{"compound": "Nb2AlC MAX phase", "space_group": "#194", "system": "Fe_Al, Fe doping level: 25%", "method": "r²SCAN", "lattice constant a [Å]": 3.104, "unit cell dimension c [Å]": 13.76, "average distance from the dopant site to its 12 nearest neighbors [Å]": 2.912, "ΔV_atom/V_atom [%]": -1.293}
{"compound": "Zr3Ir", "space_group": "#223", "experiment": "Zr3Ir (I-42m): volume = 20.59 Å³/atom (diffraction)", "method": "GGA-PBEsol", "volume [Å³/atom]": 19.1}
{"compound": "MnZn6Ga6", "space_group": "#12", "method": "r²SCAN", "crystallographic density D_x [g cm⁻³]": 6.992, "nearest-neighbor distance averaged over all atoms [Å]": 2.657, "lattice constant a [Å]": 10.42, "cell length b [Å]": 7.419, "unit cell dimension c [Å]": 7.123, "lattice parameter β (conventional cell) [degrees]": 131.7}
{"compound": "Mn", "space_group": "I-43m", "experiment": "ordered moment = 0.2 μB (for Mn)", "method": "r2SCAN+rVV10", "remark": "doubtful: the run may have ended in a false, metastable or unconverged electronic or spin state", "density of states within about 0.4 eV of the Fermi energy [states/eV per atom]": 1.052, "spin polarisation near the Fermi level [%]": -64.24, "max. atomic spin moment m_s [Bohr magnetons]": 4.004}
{"compound": "HfCr6P4", "space_group": "#187", "system": "Sb_P (6-fold site), 1 out of 12", "method": "r²SCAN", "remark": "doubtful", "density of states within about 0.4 eV of the Fermi energy [states/eV per atom]": 0.586, "spin polarisation near the Fermi level [%]": -6.41, "M_tot per cell [Bohr magnetons]": 10.09, "max. atomic spin moment m_s [Bohr magnetons]": 2.679}
{"compound": "MgHg4Te5", "space_group": "Cm", "system": "Bi substituting for Te (site 5 of 5), 1 in 15", "method": "HSE", "computed largest energy gap near the Fermi level [eV]": 0.314, "computed energy gap between occupied and unoccupied states [eV]": 0.000}
{"compound": "tungsten digermanide", "space_group": "#139", "system": "Re_W, 1 out of 9", "method": "optB88-vdW", "remark": "doubtful: it includes the strain energy of another functional's geometry", "ΔE_sub [eV]": 0.17}
{"compound": "Ti2VFe", "space_group": "P4/mmm", "method": "HSE", "remark": "doubtful: it includes the strain energy of another functional's geometry", "E_form [eV atom⁻¹]": 0.09}
{"compound": "ScGeBiTe4", "space_group": "#160", "method": "r2SCAN+rVV10", "remark": "doubtful: it includes the strain energy of another functional's geometry", "E_form [eV atom⁻¹]": -0.59}
{"compound": "Mo2Se3Te", "space_group": "C2/m", "system": "sheet, 2 layers", "experiment": "Mo2Se3Te (alloy, P63/mmc): optical gap = 1.42 eV (1 layer, photoluminescence peak)", "method": "HSE06+D3", "computed direct band gap [eV]": 1.803}
{"compound": "Ni7Al3", "space_group": "#12", "method": "MACE-MPA-0 (machine-learned potential)", "bulk modulus B_0 [GPa]": 176}
{"compound": "Cd2Zn5S6Se", "space_group": "#160", "system": "neutral V_Zn (site 2 of 5), supercell of 42 atoms", "method": "TM", "remark": "doubtful: the moment doesn't fit the electron count, so bands are partly filled on this k-mesh", "M_tot per cell [Bohr magnetons]": 1.205, "max. atomic spin moment m_s [Bohr magnetons]": 0.195}